formula  symmetry  system  method  calculated energy gap [eV]  measured
InGaTe₂  -  free-standing 2D crystal  HSE06  2.14  -
Hf₃TiN₄  Cmmm  +1% biaxial strain in the (100) plane  PBE  0.00  -
Mg₃Zn₄O₇  R3m  -  PBE  1.12  -
lead titanate  R3m  -1% uniaxial strain along [0001]  GW (G0W0@PBE)  3.57  -
6H-silicon carbide  P6₃mc  started as P63mc (form 2)  HSE06@PBE  2.93  band gap = 3.02 eV (6H, indirect)
PdCo₂Si₆  P3̄m1  -3% biaxial strain in the (10-10) plane  PBE  0.00  -
CaFeSi₂O₆  C2/c  -  WC  0.19  -
lead metastannate  Amm2  -  HSE06@PBE  2.08  PbSnO3 (Fd-3m): band gap = 2.8 eV (powder, UV-vis diffuse reflectance)